DFT results

Calculations on CrCoRuGe (F-43m, no. 216) with r²SCAN with spin–orbit coupling yield a total spin magnetisation (μ₀M_spin) of 0.70 T.
Calculations on EuCu2SiS4 (I-42m) with r²SCAN with spin–orbit coupling yield a total spin magnetisation (μ₀M_spin) of 0.53 T.
Calculations on Fe2IrGe (F-43m, no. 216) with r²SCAN with spin–orbit coupling yield a total spin magnetisation (μ₀M_spin) of 1.27 T.
Calculations on Ru2FeSn (Fm-3m) with r²SCAN with spin–orbit coupling yield a total spin magnetisation (μ₀M_spin) of 0.85 T. In the lab, Ru2FeSn (Fm-3m) shows a saturation moment per atom of 0.825 μB (Heusler, 77 K, in a field of 7 kOe).
Calculations on Cs3GdV2O8 (P-3m1, no. 164) with r²SCAN with spin–orbit coupling yield a total spin magnetisation (μ₀M_spin) of 0.30 T.
Calculations on ScCo4Cu (F-43m) with r²SCAN with spin–orbit coupling yield a total spin magnetisation (μ₀M_spin) of 0.95 T.
With r²SCAN with spin–orbit coupling, we obtain for FeRuRhGe (F-43m, no. 216) a total spin magnetisation (μ₀M_spin) of 1.00 T.
Calculations on Fe2NiGa (P4/mmm, no. 123) with r²SCAN with spin–orbit coupling yield a total spin magnetisation (μ₀M_spin) of 1.37 T. Experimentally, Fe2NiGa (inverse Heusler, Hg2CuTi type, F-43m) has a saturation moment per atom of 1.222 μB (SQUID magnetometry).
Calculations on WFe4Pt (F-43m) with r²SCAN with spin–orbit coupling yield a total spin magnetisation (μ₀M_spin) of 1.33 T.
With r²SCAN with spin–orbit coupling, we obtain for Ti3Mn2Al3 (Immm) a total spin magnetisation (μ₀M_spin) of 0.10 T.
Calculations on V2MnCo3Ga2 (Pn-3m, no. 224) with r²SCAN with spin–orbit coupling yield a total spin magnetisation (μ₀M_spin) of 0.25 T.
Calculations on Co2HfGe (Fm-3m, no. 225) with r²SCAN with spin–orbit coupling yield a total spin magnetisation (μ₀M_spin) of 0.43 T.
With r²SCAN with spin–orbit coupling, we obtain for Co3NiN (Pm-3m) a total spin magnetisation (μ₀M_spin) of 1.32 T.
Calculations on CuCo5Se8 (F-43m, no. 216) with r²SCAN with spin–orbit coupling yield a total spin magnetisation (μ₀M_spin) of 0.10 T.
Calculations on YNi4Ag (F-43m) with r²SCAN with spin–orbit coupling yield a total spin magnetisation (μ₀M_spin) of 0.19 T.
Calculations on BaCu(CO3)F2 (Pbcm, no. 57) with r²SCAN with spin–orbit coupling yield a total spin magnetisation (μ₀M_spin) of 0.12 T.